Simulation summary

GaInN2 (Cm)
functional: GFN1-xTB (tight binding)
volume: 14.9 Å^3/atom

HfO16Si4Sn2Zr (P-4m2)
functional: DFT (PBEsol)
remark: doubtful: it includes the strain energy of another functional's geometry
heat of formation: -2.67 eV atom⁻¹

C3Si2Sn (100) surface (Imm2), 9.7 Å film
functional: rSCAN
remark: doubtful: it includes the strain energy of another functional's geometry
surface energy: 2.47 J/m²

CuAu-ordered GaAlAs2 (P-4m2), In substituting for Ga, 1 in 8
functional: PBE+D3(BJ)
substitution energy: 0.34 eV

CdHg2Te3 (P3m1), I substituting for Te (next to 4 Hg), 1 in 12
functional: r2SCAN+D3(BJ)
remark: doubtful: it includes the strain energy of another functional's geometry
substitution energy: 0.11 eV

Fe2CoPd (P4/mmm), (110) surface, 7.8 Å film
functional: DFT (LDA)
electronic density of states near the Fermi level (within about 0.2 eV): 0.974 states/eV per atom
spin polarization P close to the Fermi level: -57.28 %
maximum local spin moment: 2.882 μB

rutile HfO2 (P42/mnm), (001) surface, 8.0 Å film
functional: DFT (PBEsol)
CBM depth below vacuum: 2.06 eV
observed: HfO2 (phase not stated): electron affinity = 2.7 eV

LuAu2In (Fm-3m), (110) surface, 4.9 Å film
functional: CHGNet 0.3.0 (machine-learned potential)
surface energy: 0.37 J/m²

defect chalcopyrite In2Se4Zn, neutral In_Zn center, 35-atom cell
functional: DFT (PBEsol)
calculated largest gap near EF: 0.811 eV
calculated HOMO-LUMO gap: 0.000 eV
observed: undoped In2Se4Zn (I-4): band gap = 1.82 eV

CdCu2Se4Si (I-4), neutral Se_i center, 32-atom cell, from the pure elements
functional: DFT (PBE)
E_form: 1.92 eV

RbKTiCl6 (F-43m)
functional: HSE03
remark: doubtful: it includes the strain energy of another functional's geometry
energy relative to the composition-weighted average of K2TiCl6 and Rb2TiCl6 in their Fm-3m forms: 0.954 meV/atom

Hf3O8Zr (Pmm2), Y_Hf center (site 1 of 2), 1 in 6
functional: DFT (LDA)
unit cell dimension a: 3.580 Å
b: 7.164 Å
length of lattice vector c: 5.084 Å
average distance from the impurity site to the 8 nearest atoms: 2.289 Å
change in cell volume per atom: 2.137 %